Computed values

Q: What does DFT (PBE) give for GdMg7 (Cmcm)?
A: The volume is 24.3 Å³/atom.

Task: estimate the r2SCAN+rVV10 result for W3ReC3 (tungsten rhenium carbide) (P63mc).
Answer: density 16.63 g/cm³, cohesive energy 8.16 eV/atom and states at Fermi level 0.328 per eV per atom

Task: estimate the r2SCAN meta-GGA result for CsRbO (cesium rubidium oxide) (Imma).
Answer: net moment 0.00 μB/atom

Q: What does r2SCAN+U give for KCrVF6 (potassium chromium vanadium fluoride) (P63mc)?
A: The net moment is 0.00 μB/atom.

Task: estimate the r2SCAN+D4 result for BiBrF8 (P2/c).
Answer: energy of formation -1.56 eV/atom

Task: estimate the PBEsol+DMFT at 600 K with a fixed double counting result for Co3Si (cobalt silicide) (Fm-3m) (double counting: fixed, kelvin: 600).
Answer: magnetic ions' share of the states at the poorer edge of the gap by DMFT, taken as 0 if there is no gap or a wide band sets it 0.0 % and mean lasting moment of the Co atoms by DMFT 0.8 μB

Task: estimate the HSE06+D3 result for pyrargyrite (Ag3SbS3).
Answer: volume 21.0 Å³/atom
Measurements on Ag3SbS3 (R3c) find a volume of 21.94 Å³/atom (diffraction).

Q: What does r2SCAN meta-GGA give for Li3CuS2 (lithium copper sulfide) (Ibam)?
A: The energy of formation is -1.16 eV/atom.

Task: estimate the r2SCAN meta-GGA result for Cr2BeB6 (P6/mmm).
Answer: volume 7.6 Å³/atom

Q: What does HSE06 hybrid DFT give for PrAcN2 (praseodymium actinium nitride) (Pna21) (remark: 4f levels left out)?
A: The calculated band gap is 1.71 eV.

Q: What does r2SCAN+rVV10 give for intermetallic K2NaTlBi2 (Ibam)?
A: The density is 5.54 g/cm³, the energy above competing phases is 0 meV/atom and the cohesive energy is 2.16 eV/atom.

Q: What does r2SCAN meta-GGA give for SrPbCu2O4 (strontium lead copper oxide) (I4mm)?
A: The energy of formation is -1.39 eV/atom.

Task: estimate the r2SCAN meta-GGA result for Ba3Nb5O10 (I4mm).
Answer: calculated band gap 0.00 eV

Task: estimate the PBEsol, quasi-harmonic to first order result for AcTaO4 (actinium tantalum oxide) (C2/c).
Answer: mean linear thermal expansion at 300 K by PBEsol 10.8 10⁻⁶/K, mean linear thermal expansion from 300 to 1000 K by PBEsol 11.6 10⁻⁶/K and mean Grüneisen parameter at 300 K by PBEsol 1.68

Task: estimate the r2SCAN meta-GGA result for Na3Fe2S4 (sodium iron sulfide) (Cm).
Answer: density 2.56 g/cm³, energy above competing phases 49 meV/atom and cohesive energy 3.70 eV/atom
When Na3Fe2S4 (Pnma) is measured, the density is 2.71 g/cm³ (X-ray density, X-ray diffraction).

Task: estimate the HSE06 hybrid DFT result for RbTlO (C2/m).
Answer: calculated least direct gap 2.47 eV and density 6.46 g/cm³

Q: What does HSE06 hybrid DFT give for MgZnS2 (Pna21)?
A: The energy of formation is -1.27 eV/atom.

Task: estimate the r2SCAN+U result for Rb2FeO3 (C2/c).
Answer: energy of formation -1.57 eV/atom

Q: What does HSE06 hybrid DFT give for Cu3TaS4 (copper tantalum sulfide) (I-42m)?
A: The calculated band gap is 1.55 eV.
When Cu3TaS4 (P-43m) is measured, the optical gap is 2.7 eV (at an unstated temperature, by optical absorption).

Q: What does r2SCAN meta-GGA give for BaHgCdBi2 (Pnma)?
A: The net moment is 0.00 μB/atom.

Task: estimate the r2SCAN+U result for Cr3VO6 (R-3).
Answer: calculated least direct gap 1.26 eV

Q: What does DD-r2SCANH give for AlP3O9 (I-42d)?
A: The calculated band gap is 11.16 eV.

Task: estimate the DFT (PBE) result for TiVF6 (titanium vanadium fluoride) (P-31c).
Answer: volume 13.2 Å³/atom

Q: What does r2SCAN meta-GGA give for K2CoH7 (Imm2) (no spin)?
A: The density is 1.83 g/cm³ and the cohesive energy is 2.50 eV/atom.